First-principles data

| Compound | Symmetry | System | Functional | Remark | Result | measured |
|---|---|---|---|---|---|---|
| AgPt5 | #123 | - | DFT-PBEsol | - | volume 15.3 Å³ per atom | - |
| beta-Co2As2O7 | C2/m | at 5 GPa | DFT-HSE06 | - | lattice constant a 6.472 Å; lattice constant b 8.409 Å; lattice constant c 4.750 Å; density 4.981 g/cm³; mean distance to the nearest neighbour 1.739 Å; change in volume -3.814 % | - |
| rhombohedral perovskite KNbO3 | - | - | DFT-PBEsol | without LO-TO splitting | top optical phonon 568 cm⁻¹ | highest zone-centre phonon 600 cm⁻¹ (A1(TO) frequency) |
| VCu2Zn | #123 | - | DFT-HSE06 | - | calculated band gap 0.00 eV | - |
| Pt4S3Se5 | #156 | under biaxial strain of +3% in the (0001) plane, other dimensions fixed | rVV10 | without LO-TO splitting | top optical phonon 276 cm⁻¹ | - |
| Zr3Cu2 | #139 | - | DFT-HSE06 | - | volume 18.7 Å³ per atom | - |
| K2NaInF6 | #87 | cell parameters taken from Rb2NaInF6 | revPBE0 | - | calculated smallest direct gap 8.295 eV | - |
| Ba3Mg2As4 | #12 | - | r2SCAN+SOC | - | calculated band gap 0.00 eV | - |
| Ca3ZnO4 | Pm-3m | - | DFT-PBEsol | - | elastic Debye temperature 624.9 K | - |
| AgHg2GaSe3S | #8 | - | r2SCAN+rVV10 | - | calculated smallest direct gap 0.240 eV | - |
| InGaS2 | Ima2 | - | DFT-r2SCAN | - | mean electron mass 0.26 electron masses | - |
| YOs | #194 | - | DFT-r2SCAN | - | density 9.874 g/cm³; mean distance to the nearest neighbour 2.701 Å; lattice constant a 4.743 Å; lattice constant c 4.820 Å; mean distance from the Os site to its 2 nearest neighbours 2.410 Å | - |
| CaLuTeSe | #160 | - | DFT-HSE06 | - | density of states within about 0.2 eV of the Fermi level 0.335 states/eV per atom; mean Fermi velocity 6.643 10⁵ m/s | - |
| SrAgAsO4 | #63 | cell parameters taken from CaAgAsO4 | MN12-SX | - | calculated band gap 3.08 eV | - |
| NiGe3Se2Te2 | #8 | - | PBEsol+DMFT | - | largest lasting moment of a d shell in the paramagnet 0.386 μB; largest instantaneous moment of a d shell 1.026 μB; mass enhancement of the quasiparticles 1.556 | - |
| BaCaZnBi2 | #36 | - | HSE12 | - | calculated smallest direct gap 0.621 eV | - |
| TaTiW6 | #123 | - | WC | doubtful: it includes the strain energy of another functional's geometry | energy of formation -0.09 eV per atom | - |
| Zn2Sn2Bi3As | #5 | - | DFT-r2SCAN | - | energy of formation -0.01 eV per atom | - |
| HgMg3S2Te2 | #156 | - | DFT-r2SCAN | - | mean electron mass 0.17 electron masses | - |
| Sm3CoSn | #221 | cell parameters taken from La3CoSn | optB86b-vdW+U | - | density of states within about 0.2 eV of the Fermi level 1.314 states/eV per atom; spin polarisation near the Fermi level 72.45 %; largest spin moment on one atom 5.238 μB | - |
| CaLaAuCu | #216 | - | DFT (LDA) | - | energy of formation -0.46 eV per atom | - |
| Al4NP2As | #25 | - | DFT-HSE06 | - | calculated smallest direct gap 1.561 eV | - |
| α-Sc | - | - | PET-OMAD-S (machine-learned potential) | - | bulk modulus 48 GPa | bulk modulus 56.6 GPa (CRC Handbook value) |
| fcc Cu | - | +1% uniaxial deformation along [110] | DFT (LDA) | - | density of states within about 0.2 eV of the Fermi level 0.277 states/eV per atom; mean Fermi velocity 11.54 10⁵ m/s; Drude plasma energy (mean over directions) 9.472 eV; resistivity times mean free path, ρλ (mean over directions) 6.364 10⁻¹⁶ Ω m²; energy relative to the unstrained cell 0.616 meV/atom; uniaxial stress, positive in tension 1.883 GPa | unstrained Cu (Fm-3m): plasma energy 9 eV (approximate, Drude plasma energy) |
| TlLiZn3O4 | #8 | - | DFT-PBEsol | - | hole mass (harmonic mean over directions) 0.810 m_e | - |
| NbMo | #74 | - | MACE-MPA-0 (machine-learned potential) | - | bulk modulus 248 GPa | - |
| velikite (Cu2HgSnS4) | - | - | PET-OMat-S (machine-learned potential) | without LO-TO splitting | top optical phonon 320 cm⁻¹ | - |
| La3H2FCl6 | #8 | - | r2SCAN+D3(BJ) | - | energy of formation -2.57 eV per atom | - |
| Zr2GaSb3 | #115 | under +1.2% shear between [100] and [001] | DFT-r2SCAN | - | calculated band gap 0.00 eV | - |
| AlB3P2As2 | #156 | - | DFT-PBEsol | - | lowest optical phonon at the zone centre (negative if imaginary) 63.51 cm⁻¹ | - |
| Ag2CrInO4 | #12 | - | TM | not the ground state | largest spin moment on one atom 2.789 μB | - |
| RuNiCu | #156 | - | MACE-MPA-0 (machine-learned potential) | - | elastic constant C44 80.99 GPa; Poisson's ratio (Hill average) 0.301; longitudinal speed of sound in a polycrystal 5.644 km/s; transverse speed of sound in a polycrystal 3.013 km/s; elastic Debye temperature 433.5 K | - |